Calculated properties

We ran r2SCAN on K3Na(SeS)(CO3) [P3m1] and found that its E_form is -1.53 eV per atom.

When theta-CuGa2 [P4/mmm] is calculated with r2SCAN, the G-modulus is 48 GPa and the Young's modulus is 123 GPa.

We ran r2SCAN on PbPtO3 [Fd-3m] and found that its bulk elastic modulus is 166 GPa.

We ran r2SCAN+U on MnVO4 [C2/c] and found that its E_form is -2.21 eV per atom.

We ran r2SCAN on HfCuGeAs [P4/nmm] and found that its magnetic moment per atom is 0.00 μB/atom.

When ZnZrN [I4/mmm] is calculated with r2SCAN, the density ρ is 6.57 g/cm3, the energy relative to the most stable decomposition products is 346 meV atom⁻¹, the cohesive energy per atom is 4.94 eV per atom and the DOS at the Fermi level is 0.40 per eV per atom.

When orthoferrite TbFeO3 is calculated with r2SCAN, the E_form is -2.84 eV per atom. When it is measured, the formation enthalpy is -1372 kJ/mol (298.15 K, solid-state electrochemical cells and DSC).

We ran r2SCAN on the (20-21) surface plane of MnGe (manganese monogermanide) [P6/mmm] and found that its E_surf is 1.45 J/m².

When Mg2Cr2S5 [C2/m] is calculated with r2SCAN+rVV10, the density ρ is 3.24 g/cm3, the energy relative to the most stable decomposition products is 54 meV atom⁻¹ and the cohesive energy per atom is 4.24 eV per atom.

We ran r2SCAN+rVV10 on ScMn3P3 [Cmc21] and found that its volume per atom is 17.0 Å³/atom.

When LaCoGe [P4/nmm] is calculated with r2SCAN, the maximum on-site magnetic moment is 1.48 μ_B, the spontaneous magnetization is 0.00 T and the Fermi-level spin polarization magnitude is 0.00 %.

When NaNbO3 (sodium niobate) [C2/c] is calculated with DD-r2SCANH with spin-orbit coupling, the computed energy band gap is 7.17 eV. When NaNbO3 (perovskite, Pbcm) is measured, the band gap is 3.3 eV.